First-principles data

Within optB88-vdW, Zr3Cu4Pb2 (P-62m) is found to have an electronic DOS in a window of about ±0.4 eV centered on the Fermi energy of 0.468 states/eV per atom.

Within PET-MAD-S 1.6 (machine-learned potential), a 2D sheet of zirconium platinum selenide (Zr3PtSe8) is found to have a formation energy from the elements of -1.17 eV/atom.

Within rev-vdW-DF2, a 2D sheet of α-germanium monoselenide (3 layers) is found to have an ionization potential of 4.72 eV. Experimentally, GeSe (orthorhombic (GeS-type, Pnma)) has an ionisation energy of 5.47 eV (photoemission).

Within PBEsol, Cs2SbCl6 (I41/amd) is found to have a lattice constant a of 10.34 Å and a c-axis lattice parameter of 20.69 Å. In the lab, it shows a = 10.465, c = 21.009 Å (powder neutron diffraction).

The (11-20) surface of gallium aluminum nitride (Ga2AlN3) (P3m1, No. 156) (4.7 Å film) was studied in PBEsol, where its surface energy γ equals 2.17 J/m2.

Within PBE, a neutral Ga monovacancy (V_Ga) (next to 1 As and 3 Sb) in GaIn2SbAs2 (P3m1, No. 156) (48-atom cell, from the pure elements) (remark: doubtful) is found to have a defect formation energy of 2.07 eV.

The (100) surface of LaCuOSe (lanthanum copper oxyselenide) (P4/nmm, No. 129) (6.0 Å film) was studied in HSE06, where its calculated band-gap energy equals 1.85 eV. In the lab, bulk LaCuOSe (ZrCuSiAs type, P4/nmm) shows a band gap of 2.8 eV.

gallium aluminum arsenide (GaAl4As5) (I-4, No. 82) was studied in PBE+D3, where its directionally averaged hole effective mass (harmonic mean) equals 0.209 m₀.

zirconium tin sulfide (ZrSnS4) (P2/m, No. 10) was studied in SevenNet-0+D3(BJ) (machine-learned potential), where its B0 equals 34 GPa.

Within PBE, the (100) surface of titanium molybdenum carbide (TiMoC) (I-4m2, No. 119) (4.3 Å film) is found to have a surface energy γ of 2.01 J/m2.

Within PBEsol, Sn2GeSiO8 (C2/m) (remark: doubtful: it includes the strain energy of another functional's geometry) is found to have a formation energy from the elements of -1.95 eV/atom.

tin silicide (SnSi5) (P3m1, No. 156) was studied in PBE, where its cell volume per atom equals 22.8 Å³ per atom.

Within vdW-DF-cx, Ta3NbV2N6 (P321) (remark: doubtful: it includes the strain energy of another functional's geometry) is found to have a formation energy from the elements of -1.32 eV/atom.

A 2D sheet of Sb2S3 (antimony(III) sulfide) (R-3m, No. 166) (1 layer) was studied in r2SCAN+D4, where its electron affinity equals 5.01 eV.

Within optB86b-vdW, a neutral Zr vacancy in rock-salt ZrC (Fm-3m) (32-atom cell, C-rich) (remark: doubtful: it includes the strain energy of another functional's geometry) is found to have a defect formation energy of 7.26 eV.

Within LDA, thulium cadmium mercury sulfide (Tm4CdHgS8) (F-43m, No. 216) is found to have a cell volume per atom of 23.3 Å³ per atom.

gallium aluminum sulfide (GaAlS3) (Cm, No. 8) was studied in PBE+D3(BJ), where its calculated minimum direct band gap equals 1.334 eV.

A neutral P monovacancy (V_P) in AlP (aluminium phosphide) (Pa-3, No. 205) (32-atom cell) was studied in RPBE, where its total spin moment ms of the cell equals 1 Bohr magnetons and its max. atomic spin moment ms equals 0.148 Bohr magnetons.

Within PBE, Mo2AsP (Pmn21, No. 31) is found to have a min. optical phonon freq. at Γ (imag. as negative) of 135.1 cm⁻¹.

Within PBE, the (001) surface of SnS2 (tin(IV) sulfide) (Fd-3m, No. 227) (10.3 Å film) is found to have an ionization potential of 5.96 eV. As measured, SnS2 (2H polytype, hexagonal layered, P-3m1) has an ionisation energy of 6.44 eV (single crystal, (001) face, 300 K, XPS valence band and secondary electron cut-off).

Within PBE, a neutral Zr vacancy in BaZrO3 (Cmmm) (under +0.8% of biaxial strain in the (110) plane, 30-atom cell) is found to have a mean radial displacement of the defect's first coordination shell (positive outward) of 0.149 Å and a largest host-atom relaxation distance of 0.280 Å.

Within LDA, a neutral In monovacancy (V_In) in luzonite-type Ga3InAs4 (32-atom cell) (remark: doubtful: the moment doesn't fit the electron count, so bands are partly filled on this k-mesh) is found to have a total spin moment ms of the cell of 1.888 Bohr magnetons and a max. atomic spin moment ms of 0.294 Bohr magnetons.

palladium nickel germanide (PdNiGe) (Pmn21, No. 31) was studied in PET-OMat-S (machine-learned potential), where its cell volume per atom equals 13.8 Å³ per atom.

A neutral Sb monovacancy (V_Sb) (next to 2 S and 4 Te) in Sb6STe8 (P-1, No. 2) (30-atom cell, from the pure elements) was studied in PBE+D3(BJ) (remark: doubtful), where its defect formation energy equals 1.60 eV.

Within PBEsol, a neutral N monovacancy (V_N) (next to 1 Al, 1 In and 3 Mg) in TiInAlMgN4 (P3m1, No. 156) (32-atom cell) (remark: doubtful) is found to have a total spin moment ms of the cell of 0.109 Bohr magnetons and a max. atomic spin moment ms of 0.023 Bohr magnetons.

Within PBEsol, Ta2Si (I4/mcm) is found to have a lattice constant a of 6.139 Å, a c-axis lattice parameter of 5.037 Å, a mass density of 13.65 g/cm^3, a mean nearest-neighbor separation of 2.586 Å and a closest atom–atom distance of 2.518 Å. Measurements on it find a = 6.157, c = 5.039 Å (Al2Cu type, tetragonal) and a density of 13.54 g/cm³ (tetragonal, theoretical density).

BaSr2Hg3 (P-3m1) was studied in revPBE (remark: doubtful: it includes the strain energy of another functional's geometry), where its formation energy from the elements equals -0.50 eV/atom.

A neutral Al monovacancy (V_Al) (site 1 of 3) in scandium gallium aluminum nitride (Sc4GaAl3N8) (Pm, No. 6) (32-atom cell, from the pure elements) was studied in PBEsol, where its defect formation energy equals 7.22 eV.

Within MACE-MPA-0 (machine-learned potential), the (11-20) surface of InGaBi2 (P3m1) (9.2 Å film) is found to have a surface energy γ of 0.22 J/m2.

yttrium scandium nitride (YSc2N3) (Cmcm, No. 63) was studied in PBE, where its formation energy from the elements equals -1.77 eV/atom.

Se-site Bi (Bi_Se) in Mo2SeTe3 (P3m1, No. 156) (1 in 4) was studied in PBE+D3(BJ), where its substitutional energy equals 1.77 eV.

Within r2SCAN, the (100) surface of thorium rhodium silicide (ThRhSi3) (I4mm, No. 107) (4.2 Å film) is found to have a work function Φ of 4.38 eV.